Calculations on orthorhombic ordered Ge0.5Sn0.5S0.25Se0.75 in Pmm2 with DFT (r2SCAN) yield a lowest optical phonon at the zone centre (negative if imaginary) of -83.88 cm⁻¹.

Calculations on chalcopyrite copper indium sulfide in I-42d (-1% biaxial strain parallel to (100)) with B3LYP yield a volume of 22.5 Å³/atom. Experimentally, unstrained CuInS2 (I-42d) has a volume of 21.20 Å³/atom (diffraction).

With DFT-PBEsol, we obtain for frankdicksonite (barium fluoride) (remark: without LO-TO splitting) a highest zone-center phonon frequency of 243 cm-1. Measurements on BaF2 (Fm-3m) find a highest zone-centre phonon of 240.9 cm⁻¹ (fluorite, single crystal, 300 K, Raman spectroscopy).

With r²SCAN+D3(BJ), we obtain for cubic BeZn3S4 in P-43m a lowest optical phonon at the zone centre (negative if imaginary) of 96.48 cm⁻¹, a mean electronic relative permittivity of 5.329, a long-wavelength refractive index (mean over directions) of 2.308 and a birefringence (extraordinary less ordinary index) of 0.000.

Calculations on rhombohedral Ag3InSnBi in R3 with DFT (r2SCAN) yield a volume of 22.7 Å³/atom.

With DFT-PBEsol, we obtain for cubic Rb2LiAlCl6 in Fm-3m a volume of 23.4 Å³/atom.

With r²SCAN+D3(BJ), we obtain for rhombohedral LiYTe2 in R3m a formation energy of -1.23 eV/atom.

Calculations on BaSiTe3 in C2/m with hybrid DFT (HSE06) yield a mean distance from the Te site to its first shell of neighbours of 2.502 Å.